DFT results

C2Cl4N3As [Cmcm, orthorhombic]
functional: rVV10
remark: without LO-TO splitting
highest optical phonon frequency at Γ: 1447 cm-1

Sc4PdPt2Ga [R-3m, rhombohedral], under uniaxial strain of -1.5% in the [0001] direction
functional: r2SCAN
average transverse strain: 0.459 %

AgZnNbO4 [I-4, tetragonal], (001)-plane biaxial strain: +1.5%
functional: PBEsol
CBM effective mass: 0.61 m_e

Li3NbO4 [I-42m, tetragonal]
functional: PBEsol
remark: without LO-TO splitting
highest optical phonon frequency at Γ: 805 cm-1

HfTiN2O [I4mm, tetragonal]
functional: SevenNet-0+D3(BJ) (machine-learned potential)
lowest zone-center optical phonon frequency (negative if imaginary): 106.8 cm-1

VMoMnGe [F-43m]
functional: r2SCAN
remark: not the ground state; doubtful
near-Fermi-level density of states (DOS, window half-width ≈ 0.2 eV): 0.550 states/eV per atom
average band velocity magnitude at EF: 2.728 10⁵ m/s
electron spin polarization in an energy window around EF: -80.99 %
highest spin magnetic moment among all atomic sites: 2.697 μB

K2HgCl4 [C2/m]
functional: MS1
volume: 30.7 A^3/atom
expt.: K2HgCl4 (Pnma): volume 30.60 Å³/atom (diffraction)

Ti3NbN2 [Imma]
functional: SevenNet-l3i5 (machine-learned potential)
remark: without LO-TO splitting
highest optical phonon frequency at Γ: 553 cm-1

RuCoSi [P4/nmm]
functional: mBEEF
near-Fermi-level density of states (DOS, window half-width ≈ 0.2 eV): 0.670 states/eV per atom
electron spin polarization in an energy window around EF: 39.95 %
highest spin magnetic moment among all atomic sites: 0.629 μB

C4H4Cl2HgN2O [P21/c], at 1.5 GPa
functional: SCAN+rVV10
CBM effective mass: 1.78 m_e

Pd3Cd [Pm-3m, cubic]
functional: PET-MAD-S 1.6 (machine-learned potential)
longitudinal wave speed cL in a polycrystal: 4.109 km/s
polycrystalline transverse sound velocity: 1.792 km/s
Debye temperature derived from elastic moduli: 240.0 K

LaAu2Li2 [I4/mmm, tetragonal], +1.6% biaxial (001) strain at constant perpendicular cell length
functional: HISS+SOC
computed band-gap energy: 0.00 eV